First-principles data

Crystal	Space group	Method	Bulk modulus [GPa]	experimental value
Y4GaN5	Immm	SevenNet-0 (machine-learned potential)	154	-
ScVO4	Cmcm	PET-OMAD-S+D3(BJ) (machine-learned potential)	89	ScVO4 (zircon, I41/amd): bulk modulus 178 GPa (300 K, high-pressure powder XRD)
monoclinic GaAlO3	-	PET-OMAD-S (machine-learned potential)	172	-
HgNa2K2As2	R-3m, no. 166	DFT-LDA	22	-
WMoPt2	Pmm2	GGA-PBEsol	317	-
Sr2LiAsO	P4/mmm, no. 123	SevenNet-l3i5+D3(BJ) (machine-learned potential)	52	-
ZrVCN	R3m, no. 160	GGA-PBEsol	278	-
SnZrSr2O6	Pm, no. 6	GGA-PBEsol	70	-
MnFe5Al3	Fmm2	PET-OMat-S (machine-learned potential)	163	-
ScK2SbTe2S2	P2/m, no. 10	SevenNet-0+D3(BJ) (machine-learned potential)	34	-
PtRhIr2	I-4m2, no. 119	GGA-PBEsol	341	-
Bi3SbS4O4	Amm2, no. 38	GGA-PBEsol	80	-